GeSiO4 [P21], (001) surface, 7.0 Å film / vdW-DF-C09 / CBM depth below vacuum: 4.91 eV
anatase (TiO<sub>2</sub>), (110)-oriented surface, 6.6 Å thick layer / DFT-HSE06 / CBM depth below vacuum: 3.71 eV [observed: TiO2 (anatase, I41/amd): electron affinity 4.1 eV (conduction band minimum relative to vacuum)]
C1 S1 Si1 Zn1, (11-20) surface slab, roughly 8 angstroms thick, using the ordered phase's crystallographic axes, outermost sulfur atoms replaced by oxygen / DFT-PBEsol / CBM depth below vacuum: 4.07 eV
(10-10) 2H-ZnSe surface, 14.0 Å thick layer / DFT (LDA) / CBM depth below vacuum: 4.42 eV [observed: ZnSe (F-43m): electron affinity 4.09 eV (approximate value)]
YAlInN3 [P3m1], (11-20) surface, 4.8 Å film / DFT-PBE / CBM depth below vacuum: 3.42 eV
(11-20) In5 P3 Sb2 surface [R3m], 6.5 Å thick layer / DFT-r2SCAN / CBM depth below vacuum: 4.42 eV
(110) rock salt CaTe surface [Fm-3m], 20.0 Å thick layer / DFT-HSE06 / CBM depth below vacuum: 2.65 eV [observed: CaTe (Fm-3m): electron affinity 3.53 eV (temperature dependence of conductivity and thermionic emission)]
SnSiC2 [I-42d], (110) surface, 6.7 Å film / DFT-PBE / CBM depth below vacuum: 4.47 eV
Ge1 O4 Zr1, (001) surface slab, thickness of about 10 Å, with substitution of the outermost O by S / AM05 / CBM depth below vacuum: 4.68 eV
SbBr3 [C2/m], sheet, 1 layer / vdW-DF / CBM depth below vacuum: 4.65 eV
S1 Se1 Sn1 [C2/m], freestanding sheet, 3L / DFT (LDA) / CBM depth below vacuum: 5.42 eV
(001) K1 Sb1 Se2 surface [P2/c], 6.3 Å thick layer / HSE06@PBE / CBM depth below vacuum: 3.61 eV
AlGa2PAs2 [Imm2], (100) surface, 8.0 Å film / DFT-r2SCAN / CBM depth below vacuum: 4.05 eV
S3 Se1 W2, neutral selenium-on-sulfur antisite defect (site 2 of 3) in a sheet, simulation box of 36 atoms / DFT-PBEsol (remark: doubtful) / CBM depth below vacuum: 3.47 eV
(10-10) 2H-SiGe surface, 10.3 Å layer with hydrogen surface passivation / DFT-PBE / CBM depth below vacuum: 3.59 eV
(100) O6 Sn1 Sr2 Ti1 surface [I4/m], 11.2 Å thick layer / DFT-PBEsol / CBM depth below vacuum: 3.62 eV